At the GFN1-xTB (tight binding) level, wurtzite InN in P63mc (at 5 GPa) shows a volume of 16.5 Å³ per atom. In the lab, InN (P63mc) at ambient pressure shows a volume of 15.39 Å³/atom (diffraction). According to GW (G₀W₀@PBEsol), Li2O in Fm-3m (+2.4% biaxial strain in the (111) plane, other dimensions held) has a calculated band gap Eg of 7.18 eV. When unstrained Li2O (Fm-3m) is measured, the band gap is 8.0 eV. At the PBEsol level, C in Fd-3m (-1% biaxial strain in the (001) plane) shows a volume of 5.5 Å³ per atom. In experiments on unstrained C (Fd-3m), the volume is 5.67 Å³/atom (303 K, diffraction). At the PBEsol level, GeSi3 in R3m (remark: without LO-TO splitting) shows an ω_max(Γ) of 491 cm-1. Experimentally, Si0.75Ge0.25 (diamond-type random alloy, Fd-3m) has a highest zone-centre phonon of 502 cm⁻¹ (film, 300 K, Raman scattering).